According to PBEsol, a neutral V_{Mg} center in Mg3Rh3Ge (R-3m) (28-atom supercell, referenced to the pure elements) has a formation energy of 2.51 eV. At the r2SCAN level, a Cl_{O} center in ScInO3 (R-3) (doped with 8.33% chlorine) shows a lattice constant a of 5.551 Å, a lattice constant c of 15.71 Å, a mean distance from the doped site to its 4 nearest neighbours of 2.735 Å and a change in volume per atom of 7.048 %. According to PET-OMAD-S (machine-learned potential), RuSbS (P2_1) has a formation energy of -0.46 eV per atom. At the PBEsol level, RbK2Br3 (P-3m1) shows a calculated band gap of 4.29 eV. According to PBEsol, IrZnIn2 (P6_3/mmc) has a density of states within about 0.4 eV of the Fermi level of 0.233 states/eV per atom. At the r2SCAN+D3(BJ) level, a (100) slab of CaY2As2 (P4/mbm) (7.8 Å thick film) shows an ionization potential of 3.38 eV. At the SCAN+rVV10 level, a P_{O} center (next to 4 Ca and 2 Sr) in ordered Sr0.2Ca0.8O (C2/m) (1 in every 15 substituted) (remark: doubtful: it includes the strain energy of another functional's geometry) shows a substitution energy of 7.48 eV. At the OFR2 level, Mg substituting for Ga in ScZnGaO4 (Imma) (1 in 4) (remark: doubtful: it includes the strain energy of another functional's geometry) shows a substitution energy of 0.26 eV. At the PBEsol level, RuPd3Ni2 (P2/m) (remark: doubtful: it relaxed to a cell whose proportions differ from the given one's by over 8%) shows a volume of 13.0 Å³ per atom. At the r2SCAN+rVV10 level, a neutral Sc_{i} center in Sc7P3 (P6_3mc) (supercell of 40 atoms, under scandium-rich conditions) shows a formation energy of 3.56 eV. According to HSE12s, a (010) slab of HfZrW2C4 (C2/m) (4.7 Å thick film) has a calculated band gap of 0.00 eV. At the PBEsol level, a neutral Pt_{i} center in Sr2PtH4 (I4/mmm) (35-atom supercell) shows a calculated widest gap near the Fermi level of 1.200 eV and a calculated gap between filled and empty levels of 0.000 eV. According to rVV10, YBiO2I2 (P4mm) has a calculated smallest direct gap of 2.014 eV. According to r2SCAN, Sn substituting for Bi in CsNaTlBi (R3m) (1 in 8) has a net spin moment of the cell of 0.990 μB and a largest spin moment on one atom of 0.244 μB. According to HSE06, double perovskite Ba2YOsO6 (remark: not the ground state) has a largest spin moment on one atom of 1.687 μB. Measurements on Ba2YOsO6 (Fm-3m) find an ordered moment of 1.65 μB (cubic ordered double perovskite, for Os, 3.5 K, magnetic neutron powder diffraction). According to r2SCAN, a neutral Cu vacancy in CsCu4S3 (P4/mmm) (32-atom cell) has a density of states within about 0.4 eV of the Fermi level of 0.557 states/eV per atom. According to PBEsol, a neutral Li_{i} center in RbNaIrF6 (P312) (27-atom supercell) has a net spin moment of the cell of 2 μB and a largest spin moment on one atom of 0.382 μB. At the HISS level, a (110) slab of CoPtNi3 (I4mm) (5.5 Å thick film) shows a net magnetic moment of 1.06 μB per atom. According to rVV10, ZnAs2F12 (P-1) (remark: without LO-TO splitting) has a highest zone-center phonon frequency of 703 cm⁻¹. According to r2SCAN+rVV10, TiS (P63/mmc) has a density of states within about 0.4 eV of the Fermi level of 0.587 states/eV per atom. At the r2SCAN+SOC level, a (010) slab of B5P2AsSb2 (Imm2) (3.4 Å thick film) shows an electron affinity of 3.99 eV. At the HSE06 level, Hf substituting for La in LaNi4Si (Cmmm) (1 in 6) shows a density of states within about 0.4 eV of the Fermi level of 0.420 states/eV per atom. At the r2SCAN level, CeNi2 (Fd-3m) shows a density of states within about 0.4 eV of the Fermi level of 2.046 states/eV per atom. At the PBEsol level, Ti3Nb3Ge2Si (P-62m) shows an elastic constant C33 of 253.8 GPa, an elastic constant C44 of 107.9 GPa, a Poisson's ratio (Hill average) of 0.283, a longitudinal speed of sound in a polycrystal of 6.525 km/s, a transverse speed of sound in a polycrystal of 3.591 km/s and an elastic Debye temperature of 474.0 K. At the optB88-vdW level, a neutral V_{Ta} center in TaNb2N3 (Imm2) (24-atom supercell) shows a density of states within about 0.4 eV of the Fermi level of 0.292 states/eV per atom. At the PBEsol+DMFT level, a (110) slab of Mg3La4Co2 (P2/m) (6.6 Å thick film) shows a largest lasting moment of a d shell in the paramagnet of 0.134 μB, a largest instantaneous moment of a d shell of 1.397 μB and a mass enhancement of the quasiparticles of 1.060. According to LDA, Li2CdSiTe2Se2 (C2) has a mean electron effective mass of 0.16 electron masses. At the HSE06 level, a (100) slab of Ti2VO6 (Pnnm) (9.3 Å thick film) shows a distance between the film's outermost nuclei of 9.018 Å. At the r2SCAN level, a P_{Ni} center (site 2 of 2) in La4Ni3O8 (I4/mmm) (1 in every 6 substituted) shows a lattice constant a of 3.992 Å, a lattice constant c of 26.14 Å, a mean distance from the doped site to its 4 nearest neighbours of 2.037 Å and a change in volume per atom of 2.439 %. At the r2SCAN+D3(BJ) level, the (010) surface of CuGeNO (Pmc21) (13.5 Å film) (remark: doubtful: it includes the strain energy of another functional's geometry) shows a surface energy of 1.62 J/m². According to HSE06, a neutral V_{Se} center (site 1 of 2) in a sheet of ReSeTe (36-atom supercell, referenced to the pure elements) has a formation energy of 3.68 eV. According to LDA, a two-dimensional (2D) nanosheet of HfS2 (R-3m) (4-layer) has an electron affinity of 5.50 eV.